crystal; space group; theory; dissolved plus gaseous atom fraction on an O- and H-free basis (pH = 1, E = 0.8 V) [%]; volume of O-bearing solid corrosion products normalized to the volume of material consumed (pH 1, 0.8 V); ΔG_pbx (pH 1, 0.8 V) [eV atom⁻¹]
Pt5SbTe3Se; R3m; a Pourbaix diagram (r²SCAN, with tabulated energies of ions and oxides); 40; 0.2; 0.42
monoclinic Pt7Nd3Sb4; C2/m; a Pourbaix diagram (r²SCAN, with tabulated energies of ions and oxides); 21; 0.5; 1.76